First-principles data

Calculations on B35 iron monogermanide (+3% biaxial strain in the (10-10) plane) with MACE-MPA-0 (machine-learned potential) (remark: without LO-TO splitting) yield an ω_max(Γ) of 295 cm-1. Experiment gives unstrained FeGe (cubic B20, P213) a highest zone-centre phonon of 290 cm⁻¹ (single crystal, far-infrared reflectivity). With r2SCAN, we obtain for wurtzite MgSe [P63mc] (+0.75% biaxial strain in the (11-20) plane) (remark: without LO-TO splitting) an ω_max(Γ) of 294 cm-1.